First-principles data

In the lab, MoO3 (Pnma) at ambient pressure shows a volume of 12.69 Å³/atom (diffraction). MoO3 in Cmcm (at 1 GPa) was studied in LDA, where its volume equals 11.7 Å³/atom.